DFT results

Formula, Space group, System, Method, Remark, Result, measured
Hf₃WS₈, "P6̄m2, no. 187", -, rVV10, -, DOS within ~0.4 eV of EF 0.253 states/eV per atom, -
Cd₃STe₂, "Cmc2₁, no. 36", -, GGA-PBEsol, without LO-TO splitting, maximum zone-center phonon frequency (no LO-TO splitting) 269 cm-1, -
RhMnTe, "F4̄3m, no. 216", -, TM, -, volume per atom 18.6 Å^3/atom, -
Pd₄Mo, "I4/m, no. 87", -, GGA-PBEsol, -, lowest ω_opt(Γ) (< 0 if imaginary) 150.6 cm-1, -
AuYSTe, "R3̄m, no. 166", keeping the LaAuSTe lattice, rVV10, -, DOS within ~0.2 eV of EF 0.031 states/eV per atom, -
Ga₂Pt₄YCa, "P6̄m2, no. 187", -, GGA-PBEsol, -, elastic stiffness constant C33 123.7 GPa; elastic stiffness constant C44 48.94 GPa; Voigt-Reuss-Hill Poisson ratio ν_VRH 0.323; longitudinal wave speed cL in a polycrystal 3.686 km s⁻¹; transverse acoustic velocity vT in polycrystalline form 1.884 km s⁻¹; Debye temperature from elastic constants 237.9 K, -
BiZnI, "Cmcm, no. 63", +0.8% strain applied along the [001] axis, r²SCAN+D3(BJ), without LO-TO splitting, maximum zone-center phonon frequency (no LO-TO splitting) 192 cm-1, -
Rb3YCl6, R-3, -, DFT-LDA, doubtful, hole effective mass (harmonic mean over directions) 4.610 m_e, -
Au₂NiF₈, "C2/m, no. 12", -, rVV10, doubtful, effective mass of electrons 0.82 m_e, -
SnAu₂Cu₂Sc, "Imm2, no. 44", -, HSE, -, volume per atom 17.4 Å^3/atom, -
CaLiAs, "P6̄m2, no. 187", -, GW (G0W0 from PBEsol), -, calculated band gap 0.77 eV, -
SnZrRaBaO₆, "F4̄3m, no. 216", -, LAK, -, volume per atom 15.0 Å^3/atom, -
MgZnK2F6, Fm-3m, -, HSE, -, effective mass of electrons 0.52 m_e, -
double perovskite Ba2ScNbO6, Fm-3m, -, GGA-PBEsol, -, "lowest ω_opt(Γ) (< 0 if imaginary) 85.23 cm-1; lattice thermal conductivity at 300 K, averaged over x, y and z 5.710 W m⁻¹ K⁻¹; mean κ_lat of the monoisotopic crystal at T = 300 K 5.722 W m⁻¹ K⁻¹", -
Al₃InSbAs₃, "P3m1, no. 156", -, HSE, -, calculated minimum direct energy gap 1.186 eV, -
Al₈NiTi₂, "P4/mmm, no. 123", -, optPBE-vdW, -, DOS within ~0.4 eV of EF 0.495 states/eV per atom, -
VTi₃C₂N₂, "R3̄m, no. 166", -, PET-OMat-S (machine-learned potential), -, lowest ω_opt(Γ) (< 0 if imaginary) 140.0 cm-1, -
LaGe₂ (lanthanum digermanide), "R3̄m, no. 166", -, optPBE-vdW, -, volume per atom 25.9 Å^3/atom, -
BaMgZrSe4, P4/nbm, +2.4% biaxial strain in the (001) plane, GGA-PBEsol, -, static dielectric constant ε0 8.6, -
Mg2Hg3S4Se, R3m, -, r²SCAN+SOC, -, volume per atom 25.1 Å^3/atom, -
TaBiO5, C2/c, on the lattice of VBiO5, GGA-PBEsol, -, lowest ω_opt(Γ) (< 0 if imaginary) -45.51 cm-1, -
Cr8Al3B, P422, -, MS1, -, volume per atom 11.9 Å^3/atom, -
Cs2WO2S2, C2/c, -1.5% biaxial strain in the (001) plane, DD-RSH-CAM+SOC, -, calculated minimum direct energy gap 5.178 eV, -
PtPd₃GeSi₃, "P4mm, no. 99", -, r²SCAN, -, calculated band gap 0.00 eV, -
La₆As₂Se₃S, "C2, no. 5", keeping the La₆P₂Se₃S lattice, BLYP, -, DOS within ~0.4 eV of EF 0.509 states/eV per atom, -
SbGa₃Se₄Te₂, "Cm, no. 8", -, PET-MAD-S 1.6 (machine-learned potential), -, volume per atom 29.7 Å^3/atom, -
Rb3K3OSe2, Fmm2, -, HSE, -, effective mass of electrons 0.32 m_e, -
PuCl₃ (plutonium(III) chloride), "P6₃/m, no. 176", -, HSE, -, max. atomic spin moment ms 4.780 Bohr magnetons, -
CaSr₃K₂Rb₂Sb₄, "Fmm2, no. 42", -, GGA-PBEsol, -, heat of formation -0.77 eV per atom, -
rhombohedral perovskite NiLaO₃, -, -, GGA-PBEsol, doubtful, volume per atom 10.9 Å^3/atom, volume 11.25 Å³/atom (diffraction)
CdTl₂Pd₆Pt₃, "C2/m, no. 12", -, MACE-MPA-0 (machine-learned potential), -, volume per atom 17.1 Å^3/atom, -
Nb₂W₂Ge₃Si₅, "P4mm, no. 99", -, r²SCAN, -, volume per atom 14.6 Å^3/atom, -